Computed values

With DFT-r2SCAN, we obtain for Zn3TiSi (space group P4/nmm) an average volume per atom of 14.4 Å³ per atom.
Calculations on CdAs (space group Pbca) with DFT-r2SCAN yield an average volume per atom of 23.9 Å³ per atom.
With DFT-r2SCAN, we obtain for indium(I) iodide (InI) (space group Fm-3m) an average volume per atom of 42.4 Å³ per atom. When InI (Cmcm) is measured, the volume is 37.20 Å³/atom (diffraction).
Calculations on NbTaK2O6 (space group R3m) with DFT-HSE06 yield an average volume per atom of 12.8 Å³ per atom.
Calculations on Co5Ge3 (space group P-62m) (no spin) with DFT-r2SCAN yield an average volume per atom of 11.9 Å³ per atom.
Calculations on Ba2SrMoO6 (space group P21/c) with r2SCAN+U yield an average volume per atom of 15.8 Å³ per atom.
Calculations on SnO2 (space group P42/mcm) with r2SCAN+rVV10 yield an average volume per atom of 16.1 Å³ per atom. In experiments on SnO2 (P42/mnm), the volume is 11.91 Å³/atom (diffraction).
Calculations on SnCa2SiO4IBr (space group P-1) with r2SCAN+rVV10 yield an average volume per atom of 19.5 Å³ per atom.
With DFT-r2SCAN, we obtain for PdIrGe (space group Pnma) an average volume per atom of 15.0 Å³ per atom.
Calculations on Ni2FeMnB4 (space group Imm2) with DFT-r2SCAN yield an average volume per atom of 8.1 Å³ per atom.
Calculations on antimony oxychloride (SbOCl) (space group P4/nmm) with r2SCAN+rVV10 yield an average volume per atom of 17.7 Å³ per atom. Measurements on SbOCl (P21/c) find a volume of 22.66 Å³/atom (diffraction).
With DFT-r2SCAN, we obtain for CuCs3GeTe4 (space group P2_12_12_1) an average volume per atom of 41.4 Å³ per atom.